Calculated properties

ordered Ga0.5Al0.5Sb in R3m by LDA (remark: doubtful: the gap is so narrow that the bands may be crossed or inverted) → calculated minimum direct band gap 0.624 eV
Ba4Si3O10 in I4/mmm by GW (G0W0@PBEsol) → calculated minimum direct band gap 4.118 eV
CuBC4N4 (copper(I) tetracyanoborate) in P-43m, -1.5% axial strain in the [001] direction by HSE06 → calculated minimum direct band gap 4.936 eV, E_strained − E_unstrained 0.170 meV/atom, longitudinal stress in uniaxial tension (+) or compression (−) -0.251 GPa
Ti2ZrS4Se2 in P3m1, cell parameters taken from Hf2ZrS4Se2 by HSE06+D3(BJ) → calculated minimum direct band gap 0.838 eV
ordered Ge0.625Si0.375 in Cm, under biaxial strain of +2% in the (010) plane, other dimensions fixed by B3LYP+SOC → calculated minimum direct band gap 1.123 eV, E_strained − E_unstrained 9.976 meV/atom, mean in-plane normal stress in the tension-positive convention 3.376 GPa
MgCu2SiTe3Se in Cm by HISS+SOC → calculated minimum direct band gap 1.935 eV, m_h* (harmonic average over directions) 0.298 mₑ, Hill-averaged shear modulus G_H 23.99 GPa, E_VRH 62.65 GPa, ν_VRH 0.306, polycrystalline longitudinal sound velocity 4.115 km s⁻¹
In4AlPAs4 in Imm2, +3% uniaxial strain along [100] by HSE06 → calculated minimum direct band gap 0.816 eV, E_strained − E_unstrained 6.432 meV/atom, longitudinal stress in uniaxial tension (+) or compression (−) 2.548 GPa
YNbO4 in P2/c, at 7.5 GPa by r²SCAN+D3(BJ) → calculated minimum direct band gap 4.261 eV; vs lab value: YNbO4 (monoclinic fergusonite, C2/c) at ambient pressure: band gap 4.56 eV (powder, 300 K, diffuse reflectance)
CdGa4Sb4Te in R3m, cell parameters taken from CdGa4Sb4Se by r²SCANh → calculated minimum direct band gap 0.943 eV; vs lab value: unstrained CdGa4Sb4Te (alloy, F-43m): band gap 0.8 eV (300 K, handbook value)
NaAl2BiO6 in R3 by HSE06 → calculated minimum direct band gap 2.206 eV
tetragonal zirconia by HSE12 → calculated minimum direct band gap 6.323 eV; vs lab value: ZrO2 (tetragonal, P42/nmc): smallest direct gap 5.87 eV (film, nanostructure, 5 nm layers in Al2O3 nanolaminate, Al2O3 absorption subtracted, optical transmission and reflection)
orthorhombic-I hafnium oxide in Pbca by HSE06 → calculated minimum direct band gap 6.147 eV; vs lab value: HfO2 (phase not stated): smallest direct gap 5.9 eV
SnBr2 in C2/m, +0.75% uniaxial strain along [100] by rVV10 → calculated minimum direct band gap 1.888 eV; vs lab value: unstrained SnBr2 (Pnma): band gap 3.5 eV (single crystal, 300 K, optical absorption)
Ti2Ge5C7 in R3m, under biaxial strain of +2.4% in the (0001) plane, other dimensions fixed by optPBE-vdW → calculated minimum direct band gap 1.591 eV
Ba3O2Te in P-3m1 by PBEsol → calculated minimum direct band gap 1.004 eV
IrSbTe in P213 by PBEsol → calculated minimum direct band gap 1.062 eV
As2S2Se in R-3m by rVV10 → calculated minimum direct band gap 0.595 eV
CsK2InCl4 in P2/m by HSE06 → calculated minimum direct band gap 4.466 eV
SrHfO3 in R-3, on the lattice of CaHfO3 by DD-RSH-CAM → calculated minimum direct band gap 8.023 eV; vs lab value: SrHfO3 (Pnma): band gap 6.1 eV (film, spectroscopic ellipsometry)
Ga3GeCN3 in Pm by DD-r²SCANH → calculated minimum direct band gap 3.631 eV
Ba2HFCl2 in P-4m2, on the lattice of Sr2HFCl2 by HSE12 → calculated minimum direct band gap 5.063 eV
Rb2ThSnS4 in P2/m by HSE06 → calculated minimum direct band gap 2.315 eV
HfRuIrAl in F-43m by HSEsol → calculated minimum direct band gap 0.636 eV
BaCa2S3 in Immm by evGW0@PBEsol → calculated minimum direct band gap 3.652 eV